DFT results

## alpha-nitrogen (N), under 2 GPa pressure
vdW-DF3-opt1 results
remark: without LO-TO splitting
highest zone-center phonon: 2339 cm⁻¹
experiment: N2 (Pa-3) at ambient pressure: highest zone-centre phonon = 2328 cm⁻¹ (Raman)

## Mg2 Pt1 Sn1 (P4/mmm, tetragonal)
PET-MAD-S 1.6 (machine-learned potential) results
bulk modulus: 61 GPa